At the r2SCAN level, orthorhombic YGa4Al (Pmma, no. 51) shows a lattice constant b of 4.083 Å and a lattice constant c of 8.843 Å. At the PBEsol level, orthorhombic RhAlIn2 (Pnma, no. 62) (remark: doubtful) shows a lattice constant b of 8.270 Å and a lattice constant c of 5.367 Å. According to HSE06, a Sn_Pb center (next to 2 S and 4 Se) in orthorhombic Pb2SSe (Cmmm, no. 65) (doped with 12.5% tin) has a lattice constant b of 12.11 Å, a lattice constant c of 8.561 Å, a mean distance from the doped site to its 6 nearest neighbours of 3.002 Å and a change in volume per atom of -0.384 %. At the r2SCAN level, CsHPtF6 (C2) (remark: doubtful) shows a lattice constant b of 8.540 Å. At the rVV10 level, monoclinic PdSeO3 (C2/m, no. 12) shows a lattice constant b of 7.054 Å, a density of 5.068 g/cm³, a mean distance to the nearest neighbour of 1.812 Å, a β of the conventional cell of 122.5 ° and a mean distance from Se to its 3 nearest neighbours of 1.768 Å. As measured, PdSeO3 (C2/m) has a = 6.788, b = 7.03, c = 7.008 Å (single crystal, single-crystal X-ray diffraction, on the paper's own axes). At the r2SCAN level, MgCu3O4 (Cmmm) (remark: doubtful) shows a lattice constant b of 9.763 Å. At the HSE06 level, BaMnP2O7 (P-1) (remark: doubtful: two programs disagree under PBEsol) shows a lattice constant b of 7.350 Å. At the r2SCAN level, a Sn_Sb center (site 1 of 2) in orthorhombic FrRbSb3 (Fmmm, no. 69) (1 out of 18) (remark: doubtful) shows a lattice constant b of 11.13 Å. At the r2SCAN level, a S_O center (site 4 of 4) in monoclinic BaH2O7Br2 (C2/c, no. 15) (1 out of 14) (remark: doubtful) shows a lattice constant b of 7.952 Å. At the r2SCAN level, Au substituting for Mg (next to 2 Ga, 8 Mg and 2 Zn) in Mg6ZnGa (Fmmm) (1 in 24) (remark: doubtful) shows a lattice constant b of 8.193 Å. At the r2SCAN level, MgV2O6 (C2/m) shows a lattice constant b of 3.450 Å, a mean distance to the nearest neighbour of 1.737 Å and a mean distance from V to its 5 nearest neighbours of 1.819 Å. When MgV2O6 (C2/m) is measured, a = 9.28, b = 3.501, c = 6.731 Å (powder, X-ray diffraction, on the paper's own axes). At the r2SCAN level, a Ga_Zn center (site 1 of 2) in monoclinic Ag6Zn6Sn (C2/m, no. 12) (1 out of 12) shows a lattice constant b of 8.761 Å, a lattice constant c of 5.089 Å, a mean distance from the doped site to its 10 nearest neighbours of 2.713 Å and a change in volume per atom of 0.888 %. At the r2SCAN level, a Ta_Pb center (site 1 of 2) in orthorhombic Pb3O4 (Pbam, no. 55) (1 out of 12) shows a lattice constant b of 9.932 Å, a lattice constant c of 3.447 Å, a mean distance from the doped site to its 6 nearest neighbours of 2.014 Å and a change in volume per atom of -0.478 %. According to HSE06, a Cl_Br center (5-fold site) in orthorhombic Na2FeBr4 (Cmmm, no. 65) (doped with 12.5% chlorine) (remark: doubtful: the cells may be in different spin or electronic states, so their differences needn't come from the stated change) has a lattice constant b of 11.76 Å and a lattice constant c of 3.963 Å. At the r2SCAN level, orthorhombic Sc3Mn2IrSnGe2 (Amm2, no. 38) (remark: doubtful: two programs disagree under PBEsol) shows a lattice constant b of 11.89 Å. According to r2SCAN, Sn substituting for V in CaV2O6 (C2/m) (1 in 6) has a lattice constant b of 3.682 Å, a lattice constant c of 7.241 Å and a mean distance from the doped site to its 5 nearest neighbours of 2.003 Å. At the r2SCAN level, monoclinic Pd3In4 (C2/m, no. 12) shows a lattice constant b of 4.219 Å, a lattice constant c of 10.10 Å, a density of 8.736 g/cm³, a mean distance to the nearest neighbour of 2.725 Å and a mean distance from In to its 6 nearest neighbours of 2.817 Å. According to HSE06, monoclinic ZnN6 (C2, no. 5) (remark: doubtful) has a lattice constant b of 5.781 Å. According to r2SCAN, Si substituting for Ge (site 2 of 3) in LaYRh2Ge4 (C2/m) (1 in 16) has a lattice constant b of 8.902 Å, a lattice constant c of 4.359 Å, a mean distance from the doped site to its 3 nearest neighbours of 2.481 Å and a change in volume per atom of -0.388 %. At the r2SCAN level, orthorhombic CrMnO4 (Cmcm, no. 63) (remark: not the ground state; doubtful) shows a lattice constant b of 8.202 Å and a lattice constant c of 6.398 Å. When it is measured, a = 5.588, b = 8.457, c = 6.521 Å (298 K, diffraction, on the paper's own axes). According to HSE06, a Se_Br center (4-fold site) in orthorhombic CsBr3 (Pnma, no. 62) (1 out of 24) has a lattice constant b of 6.834 Å and a lattice constant c of 9.872 Å. According to r2SCAN, La3GaB (C2/m) (remark: doubtful: a reported test of magnetic order or of stability may not show what is said of it) has a lattice constant b of 4.822 Å and a lattice constant c of 6.994 Å. At the HSE06 level, CsGaH4 (Pnma) (remark: doubtful: two programs disagree under PBEsol) shows a lattice constant b of 5.972 Å, a mean distance to the nearest neighbour of 1.854 Å and a shortest distance between two atoms of 1.591 Å. According to HSE06, monoclinic Rb3LiAg2Bi2 (Pm, no. 6) has a lattice constant b of 6.138 Å, a lattice constant c of 6.964 Å, a density of 4.973 g/cm³, a mean distance to the nearest neighbour of 3.150 Å and a mean distance from Bi to its 2 nearest neighbours of 2.792 Å.